crystal  space group  system  functional  remark  result  experimental value
tetraarsenic trisulfide (As₄S₃)  R-3m  -  rev-vdW-DF2  -  density of states within about 0.4 eV of the Fermi level 0.090 states/eV per atom  -
IrNTe  P2₁/c  -  PET-MAD-S 1.6 (machine-learned potential)  -  energy of formation 0.3 eV/atom  -
Ga₂HfMg₂Rh₂Zr  P-4m2  P-4m2-ordered, unlike-pair fraction 67%  BEEF-vdW  -  volume 18 Å³/atom  -
Nb₂MoRu₄Ag intermetallic  P4/mmm  -  rMS-RPBEl  -  density of states within about 0.2 eV of the Fermi level 0.782 states/eV per atom  -
Lu₄Pd₅In intermetallic  P4/mmm  -  PBEsol  -  volume 19 Å³/atom  -
Pt5Cu7  Cmmm  -  PBEsol  -  density of states within about 0.4 eV of the Fermi level 0.634 states/eV per atom; shear modulus (Hill average) 58.69 GPa; Young's modulus (Hill average) 161.3 GPa; Poisson's ratio (Hill average) 0.374; longitudinal speed of sound in a polycrystal 4.410 km/s; transverse speed of sound in a polycrystal 1.976 km/s  -
Ru₂NiAl₂ intermetallic  I4mm  [001] axis strained by +2.4%, remaining dimensions unchanged  vdW-DF3-opt2  -  computed band gap 0.0 eV  -
α-PbO2-type tin(IV) oxide  -  [001] axis strained uniaxially by -2.4%  HSE06  -  computed band gap 3.3 eV  SnO2 (Pbcn): band gap = 3.74 eV (film, optical transmission)
defect chalcopyrite manganese selenogallate  -  -  HSE06  -  largest spin moment on one atom 4.494 μB; median energy of the optical transitions 6.355 eV  ordered moment = 4.8 μB (for Mn, neutron powder diffraction at 4.2 and 3 K)
Br₄I₂NbRb₂  I4/mmm  -  PET-OMat-S (machine-learned potential)  -  energy of formation -1.3 eV/atom  -
As₃Ga₆InSb₄  R3m  -3% (0001) biaxial strain  r2SCAN  -  energy relative to the unstrained cell 21.07 meV/atom; mean in-plane stress, positive in tension -4.293 GPa  -
Ba₂SrAu intermetallic  Pmmn  -  r2SCAN  -  density of states within about 0.2 eV of the Fermi level 1.126 states/eV per atom  -
HgSe₇TeZn₇  P3m1  [0001] axis strained uniaxially by -2%  MVS  -  computed smallest direct gap 1.702 eV  -
AlGeS₃  P-31m  -  r2SCAN+D3(BJ)  -  density 3.245 g/cm³; mean distance to the nearest neighbour 2.271 Å; lattice constant a 6.021 Å; lattice constant c 6.384 Å; mean distance from the Al site to its 6 nearest neighbours 2.457 Å  -
CrGaSe3  P21/m  no spin  TM  doubtful: it includes the strain energy of another functional's geometry  energy relative to the ferromagnetic start 795.3 meV per Cr atom  -
MnWN₂ (manganese tungsten nitride)  P6₃/mmc  -  LDA  doubtful  spin polarisation near the Fermi level -3.34 %  -
AsBrSr₂  R-3m  at the lattice parameters of Sr₂AsCl  r2SCAN  -  hole mass (harmonic mean over directions) 0.670 m_e; shear modulus (Hill average) 23.13 GPa; Young's modulus (Hill average) 57.96 GPa; elastic constant C11 76.30 GPa; elastic constant C12 23.16 GPa  -
C₂H₆Se₂  P2₁2₁2₁  -  LC-ωPBE  -  computed band gap 10.0 eV  -
PbAl2SnO6  Amm2  -  vdW-DF-cx  -  volume 11 Å³/atom  -
Ru2CuAl6  C2/m  +2.4% uniaxial strain along [100]  LDA  -  computed band gap 0.0 eV  -
CoIrNi4Zn2C2  I4/mmm  -  r2SCAN  -  elastic constant C33 501.6 GPa; elastic constant C44 73.09 GPa; Poisson's ratio (Hill average) 0.329; longitudinal speed of sound in a polycrystal 5.950 km/s; transverse speed of sound in a polycrystal 3.002 km/s; elastic Debye temperature 452.8 K  -
YO₂ (yttrium oxide)  I4₁/amd  -  MS-PBEl  -  computed band gap 0.0 eV  -
CoCu intermetallic  P-3m1  at 5 gigapascals  rSCAN  -  density of states within about 0.2 eV of the Fermi level 0.557 states/eV per atom; spin polarisation near the Fermi level -54.63 %; largest spin moment on one atom 1.927 μB  -
Cs₃FS  Pm-3m  -  MS2  -  volume 36 Å³/atom  -